ordered W$_{0.5}$Mo$_{0.5}$ [Cmmm] was studied in AM05, where its density of states within about 0.2 eV of the Fermi level equals 0.543 states/eV per atom and its mean Fermi velocity equals 7.561 10⁵ m/s. Within r²SCAN+rVV10, GeHg2SnO5 [P3m1] (at 4.5 GPa) is found to have a density of states within about 0.2 eV of the Fermi level of 0.157 states/eV per atom. Within PBE+D3(BJ), ordered NbS$_{0.5}$SeTe$_{0.5}$ [P3m1] (+1% (0001) biaxial strain) is found to have a density of states within about 0.2 eV of the Fermi level of 0.964 states/eV per atom, an energy relative to the unstrained cell of 2.059 meV/atom and a mean in-plane stress, positive in tension of 1.712 GPa. wilkmanite (Ni3Se4) [C2/m] (+1.5% biaxial strain in the (010) plane) was studied in BLYP, where its density of states within about 0.2 eV of the Fermi level equals 0.721 states/eV per atom, its energy relative to the unstrained cell equals 2.925 meV/atom and its mean in-plane stress, positive in tension equals 1.384 GPa. Within WC, AlFe2Si [Fm-3m] is found to have a density of states within about 0.2 eV of the Fermi level of 0.762 states/eV per atom and a mean Fermi velocity of 3.261 10⁵ m/s. Within PBEsol, LuAuSn [F-43m] is found to have a density of states within about 0.2 eV of the Fermi level of 0.072 states/eV per atom. Within PBE+SOC, PtNiGe2 [Pmc21] is found to have a density of states within about 0.2 eV of the Fermi level of 0.280 states/eV per atom. InGaNAs [R3m] (-1.2% (0001) biaxial strain) was studied in PBE, where its density of states within about 0.2 eV of the Fermi level equals 0.317 states/eV per atom, its energy relative to the unstrained cell equals 1.179 meV/atom and its mean in-plane stress, positive in tension equals -0.855 GPa. Within PBE, LaPd$_2$Ge$_3$ [P6/mmm] is found to have a density of states within about 0.2 eV of the Fermi level of 0.417 states/eV per atom. Within PBEsol, HfTiCSi [R3m] (+4.5% biaxial strain in the (0001) plane) is found to have a density of states within about 0.2 eV of the Fermi level of 0.464 states/eV per atom and a mean Fermi velocity of 4.246 10⁵ m/s. Within LAK, ZrCuPb$_2$ [P4/nmm] is found to have a density of states within about 0.2 eV of the Fermi level of 0.486 states/eV per atom. Within PBEsol, CoIr$_2$PdSi$_4$ [Pm] (at p = 12 GPa) is found to have a density of states within about 0.2 eV of the Fermi level of 0.257 states/eV per atom. Mn$_3$B [Cmcm] (lattice fixed to that of Re$_3$B) was studied in PBE, where its density of states within about 0.2 eV of the Fermi level equals 1.035 states/eV per atom, its spin polarisation near the Fermi level equals 3.44 % and its largest spin moment on one atom equals 2.759 μB. Within optB86b-vdW, titanium nitride is found to have a density of states within about 0.2 eV of the Fermi level of 0.414 states/eV per atom and a mean Fermi velocity of 7.114 10⁵ m/s. ordered CuAsS$_{1.5}$Te$_{0.5}$Se [Cm] was studied in PBE, where its density of states within about 0.2 eV of the Fermi level equals 0.302 states/eV per atom. In experiments on LaFeO3 (Pnma), the ordered moment is 4 μB (for Fe, 290 K, neutron powder diffraction). lanthanum ferrite [R-3c] (FM spin arrangement) was studied in LDA, where its density of states within about 0.2 eV of the Fermi level equals 0.478 states/eV per atom, its spin polarisation near the Fermi level equals -60.57 % and its largest spin moment on one atom equals 2.892 μB.